Computed values

| formula | symmetry | case | theory | volume [A^3/atom] | measured |
|---|---|---|---|---|---|
| In2TeO6 | P42/mnm | - | HSE06+D3 | 12.1 | - |
| suredaite (PbSnS3) | - | - | r²SCAN+rVV10 | 23.5 | - |
| HgU2O7 | C2/m | - | r²SCAN+rVV10 | 13.2 | - |
| MoS3Cl | C2 | - | r²SCAN+D4 | 20.6 | - |
| Rb2ScInO4 | C2/m | - | r2SCAN | 15.1 | - |
| Rb2CdSiO4 | I-4 | - | r2SCAN | 17.0 | Rb2CdSiO4 (C2221): volume 16.46 Å³/atom (diffraction) |
| LaCoSi3O9 | P-6c2 | - | r2SCAN | 12.1 | - |
| LaMg2PdSi | I4/mmm | - | r2SCAN | 21.1 | - |
| ScZrF7 | P42nm | - | PBEsol | 13.8 | - |
| AcRh6GaGe3 | P-6m2 | - | r2SCAN | 16.1 | - |
| Pt2BiSb | P-6m2 | - | r²SCAN+rVV10 | 21.7 | - |
| Mg2Ni2Al | I4/mmm | - | r2SCAN | 14.6 | - |
| Ga3AlAs4 | P63mc | - | r²SCAN+rVV10 | 22.6 | - |
| LaCuBiSb | P4/nmm | - | r2SCAN | 26.0 | - |
| LiVSe2 | P63/mmc | non-spin-polarized | r²SCAN+rVV10 | 16.7 | - |
| CaPtH4 | I4/mcm | - | r2SCAN | 10.7 | - |
| Li2PdCl6 | P-31m | - | vdW-DF-cx | 19.7 | - |
| 1T-NbS2 | - | - | PBE | 21.7 | - |
| WO2I2 | I4/mmm | - | vdW-DF-cx | 24.3 | - |
| CoAl3O6 | Pc | - | r2SCAN | 8.5 | - |
| B2TeSe | P-3m1 | - | HSE06+D3 | 17.8 | - |
| BaCoRuAs2 | I-4m2 | - | r²SCAN+rVV10 | 20.2 | - |
| La2RuIr | I4/mmm | non-spin-polarized | r²SCAN+rVV10 | 22.3 | - |
| ZnCo2O4 | Fd-3m | - | r2SCAN | 9.3 | - |